V₂MoWO₁₀ (P4̄, No. 81); rVV10 (remark: not the ground state); theoretical bandgap energy: 0.19 eV
SrCaAg₃In (Cm, No. 8); HSE12s; theoretical bandgap energy: 0.00 eV
Mg₂Cu₃Bi (R3̄m, No. 166); HSE; theoretical bandgap energy: 0.00 eV
Sc₃HfAl₂C₂ (P3m1, No. 156); mBEEF; theoretical bandgap energy: 0.00 eV
La3Ge (Pm-3m), on the lattice of La3Sn; HSE; theoretical bandgap energy: 0.00 eV
V₄ZnAlC₂ (P6̄m2, No. 187); HSE; theoretical bandgap energy: 0.00 eV
potassium bismuth disulfide (P3̄m1, No. 164); mBJ; theoretical bandgap energy: 2.05 eV [experiment: KBiS2 (R-3m): band gap 1.55 eV (powder, diffuse reflectance)]
silver aluminium oxide (P6₃/mmc, No. 194); HISS; theoretical bandgap energy: 3.62 eV [experiment: AgAlO2 (Pna21): band gap 2.95 eV (powder)]
WNi2Pd2 (Cm); HSE; theoretical bandgap energy: 0.00 eV
KZn2BO3Cl2 (R32), +0.75% biaxial strain in the (0001) plane; optB88-vdW; theoretical bandgap energy: 3.72 eV [experiment: unstrained KZn2BO3Cl2 (R32): optical gap 6.39 eV (UV absorption)]
Al₂LaZn₃ (P6/mmm, No. 191); M06-SX; theoretical bandgap energy: 0.00 eV
aluminium antimonate (P3₁21, No. 152); DD-r²SCANH; theoretical bandgap energy: 6.89 eV
ordered RuAl₀.₇₅In₂.₂₅ (P1, No. 1); optB88-vdW; theoretical bandgap energy: 0.00 eV
MgHgO2 (R-3m), at 8 GPa; HSEsol; theoretical bandgap energy: 2.84 eV
ordered BaSe₀.₅Te₀.₅ (R3̄m, No. 166), on the lattice of Pb2SeTe; HSE; theoretical bandgap energy: 1.72 eV
Cu₂SiS₃ (Cmc2₁, No. 36), +1.5% biaxial strain in the (010) plane; HISS; theoretical bandgap energy: 2.80 eV [experiment: unstrained Cu2SiS3 (phase not stated): band gap 2.56 eV]
K₂TeBr₄I₂ (I4/m, No. 87), -3% biaxial strain in the (001) plane; GGA-PBEsol; theoretical bandgap energy: 1.81 eV
Ti3S2Te4 (P3m1), at 6 GPa; BEEF-vdW; theoretical bandgap energy: 0.00 eV
KNaO₆At₂ (R3, No. 146); HSE (remark: doubtful: two programs disagree under PBEsol); theoretical bandgap energy: 2.89 eV
B₄PAs₂Sb (R3m, No. 160), +0.5% biaxial strain in the (11-20) plane; r²SCANh; theoretical bandgap energy: 1.12 eV
yttrium vanadate (P2/c, No. 13); HSE; theoretical bandgap energy: 3.84 eV [experiment: YVO4 (I41/amd): band gap 3.7 eV (phosphor host, Eu activated)]
antiperovskite Sc3InN (Pm-3m), -2% uniaxial strain along [111]; r²SCAN; theoretical bandgap energy: 0.00 eV
Ba₂IrCu (R3m, No. 160), +1.5% biaxial strain in the (0001) plane; HSE; theoretical bandgap energy: 0.00 eV
Cu₄SnSiS₆ (Cm, No. 8), -3.6% biaxial strain in the (001) plane, other dimensions held; DD-PBE0; theoretical bandgap energy: 1.26 eV [experiment: unstrained Cu2Sn0.5Si0.5S3 (alloy, Cc): band gap 1.4 eV]
HgRh₂NiC (P4/mmm, No. 123); WC; theoretical bandgap energy: 0.00 eV
C3BrN (P21/m), at 3 GPa; DD-r²SCANH; theoretical bandgap energy: 5.33 eV
Au₂Cu₂TiS₄ (I4̄2m, No. 121); evGW0@r²SCAN; theoretical bandgap energy: 1.32 eV
Rb₂Mg₂PBi (P4mm, No. 99), on the lattice of K2Mg2PBi; HSE; theoretical bandgap energy: 1.51 eV
zincblende magnesium selenide, +2.4% shear strain between [001] and [110]; HSE; theoretical bandgap energy: 3.57 eV [experiment: unstrained MgSe (zincblende, F-43m): band gap 4.0 eV]
TaNbMo (Imma), on the lattice of ZrNbMo; HSE; theoretical bandgap energy: 0.00 eV
Ti₂Rh (I4/mmm, No. 139); AM05; theoretical bandgap energy: 0.00 eV [experiment: Ti2Rh (phase not stated): band gap 0 eV (a metal, no gap)]
Ti₂NbAu (P4/mmm, No. 123); HSE; theoretical bandgap energy: 0.00 eV